Computed values

1. IrRh (#47): PBE density of states N(E) averaged over approximately EF ± 0.2 eV 1.167 states/eV per atom
2. cubic perovskite strontium hafnate: PBEsol calculated Eg^dir 3.970 eV; vs measured: SrHfO3 (Pnma): band gap = 6.1 eV (film, spectroscopic ellipsometry)
3. TaMoSe₃Te, sheet, in-plane εxx = εyy = -2%: r2SCAN ⟨dNN⟩ 2.582 Å, vertical height h between the lowest and highest atoms 3.585 Å, d_min(Se–first shell) 2.547 Å, first-shell Se bond distance (max.) 2.578 Å
4. CrCS (#31): PBEsol a-axis length 2.889 Å, cell parameter along the b axis 5.221 Å, lattice constant c 4.273 Å, density ρ 4.950 g/cm^3, ⟨dNN⟩ 1.799 Å, d_min(S–first shell) 1.715 Å